According to r2SCAN, intermetallic ScMn<sub>2</sub>In<sub>4</sub> (#139) has a volume of 21 Å³ per atom. At the PBEsol level, intermetallic Pd<sub>5</sub>Ni<sub>4</sub> (#12) (remark: doubtful) shows a net moment of 0.5 μB per atom. At the LAK level, TaNbO<sub>4</sub> (tantalum niobium oxide) (#31) (remark: doubtful: it includes the strain energy of another functional's geometry) shows an energy of formation of -2.9 eV per atom. At the HSE06 level, Li<sub>2</sub>Rb<sub>2</sub>SeTe (#99) shows a density of 3.669 g/cm³, a mean distance to the nearest neighbour of 3.008 Å, a lattice constant a of 4.774 Å, a lattice constant c of 7.772 Å and a mean distance from the Rb site to its first shell of neighbours of 3.711 Å. At the rVV10 level, C2H9N4O4As (Cc) (at 1.5 GPa) shows a theoretical band gap of 4.5 eV. According to MS-B86bl, HfTiN2O (I4mm) (remark: doubtful) has a mean electron mass of 0.34 electron masses. According to HSE12s, CaNiBr6 (R-3) has a theoretical smallest direct gap of 1.371 eV. At the BEEF-vdW level, TlSe-type indium monotelluride shows a theoretical band gap of 0.2 eV. When it is measured, the band gap is 0.4 eV (tetragonal TlSe-type, 77 K, scanning tunnelling spectroscopy). According to LDA, defect chalcopyrite HgGa2Se4 (I-4) (+3% uniaxial strain along [001], other dimensions held) has a theoretical smallest direct gap of 0.799 eV. Measurements on unstrained HgGa2Se4 (thiogallate, I-4) find a smallest direct gap of 1.95 eV (300 K, optical). At the HSE06 level, Rh<sub>3</sub>Zn<sub>2</sub>Sb (rhodium zinc antimonide) (#164) (-2.4% uniaxial strain along [11-20]) shows a density of states within about 0.2 eV of the Fermi level of 0.247 states/eV per atom. According to PBEsol, Lu<sub>4</sub>CSeS (#74) (on the lattice of Y4CSeS) has a density of states within about 0.4 eV of the Fermi level of 0.529 states/eV per atom. According to PBEsol, GaB4AsSb4 (Cm) (-3.6% biaxial strain in the (001) plane) has a density of states within about 0.2 eV of the Fermi level of 0.115 states/eV per atom, an energy relative to the unstrained cell of 26.48 meV/atom and a mean in-plane stress, positive in tension of -5.878 GPa. According to rev-vdW-DF2, CdI2-type hafnium disulphide (+1% uniaxial strain along [0001]) has a hole mass (harmonic mean over directions) of 0.729 m_e, an energy relative to the unstrained cell of 0.157 meV/atom and a uniaxial stress, positive in tension of 0.366 GPa. According to PBEsol, Ba<sub>2</sub>SrSn<sub>3</sub>O<sub>9</sub> (barium strontium tin oxide) (#65) has a density of 6.905 g/cm³, a mean distance to the nearest neighbour of 2.215 Å, a lattice constant a of 5.807 Å, a lattice constant b of 17.41 Å, a lattice constant c of 4.104 Å and a mean distance from the Sn site to its 6 nearest neighbours of 2.052 Å. According to r2SCAN, In4GaN5 (I-4) (-1.2% biaxial strain in the (001) plane) has an energy relative to the unstrained cell of 2.176 meV/atom and a mean in-plane stress, positive in tension of -2.011 GPa. According to PBEsol, silicon (Si) (#12) (+1.2% biaxial strain in the (010) plane) (remark: doubtful: the k-points may have missed a band edge, or a crossing of bands) has a mean electron mass of 0.30 electron masses. In the lab, unstrained Si (phase not stated) shows an electron mass of 0.19 m_e (light electrons (smaller of two masses)). At the r2SCAN level, Y6N5F (C2/m) shows a volume of 15 Å³ per atom. According to PBEsol, Cd2Ge3O8 (C2/m) has a static permittivity of 11. At the HSE06+D3(BJ) level, La<sub>2</sub>CCl<sub>2</sub> (#164) shows a theoretical band gap of 1.0 eV. At the PBEsol level, Ba<sub>4</sub>PbBr<sub>10</sub> (barium lead bromide) (#87) shows a theoretical band gap of 3.7 eV. According to PET-OMat-S (machine-learned potential), Pt<sub>2</sub>NiSi<sub>2</sub> (platinum nickel silicide) (#156) (remark: without LO-TO splitting) has a top optical phonon of 376 cm⁻¹. At the r2SCAN level, C<sub>6</sub>H<sub>4</sub>BBrO<sub>2</sub> (#15) (-1.5% biaxial strain in the (001) plane) shows a mean electron mass of 1.64 electron masses. At the SCAN+rVV10 level, BaCa2Zn2Ga2 (R-3m) (remark: doubtful: it includes the strain energy of another functional's geometry) shows an energy of formation of -0.4 eV per atom. At the PBEsol level, intermetallic Mo<sub>3</sub>Co<sub>3</sub>Ni<sub>2</sub> (#25) (on the lattice of Mo3Co3Pt2) shows a bulk modulus of 150 GPa. According to PBEsol, Ga<sub>4</sub>CdP<sub>4</sub>Se (#160) (on the lattice of CdGa4As4Se) has a mean electron mass of 0.05 electron masses. At the PBEsol level, ScHfAu<sub>4</sub>Si<sub>2</sub> (scandium hafnium gold silicide) (#38) shows a volume of 17 Å³ per atom. According to r2SCAN, lutetium(III) telluride (Lu<sub>2</sub>Te<sub>3</sub>) (#166) has a theoretical smallest direct gap of 1.921 eV. According to PBEsol, MoCr4In (F-43m) has a volume of 13 Å³ per atom. According to PET-OMAD-S (machine-learned potential), GaAlN<sub>2</sub> (gallium aluminum nitride) (#12) has an energy of formation of -0.8 eV per atom. According to BEEF-vdW, Au<sub>2</sub>In<sub>2</sub>Sb (gold indium antimonide) (#156) (at 3 GPa) has a volume of 25 Å³ per atom. According to r2SCAN, intermetallic Rh<sub>3</sub>Ni<sub>3</sub>Ru<sub>2</sub>Al<sub>8</sub> (#123) (P4/mmm order with 50% unlike pairs) has an energy of formation of -0.9 eV per atom. At the HSE06 level, Hf<sub>3</sub>C<sub>2</sub>Sb (#194) shows a theoretical band gap of 0.0 eV.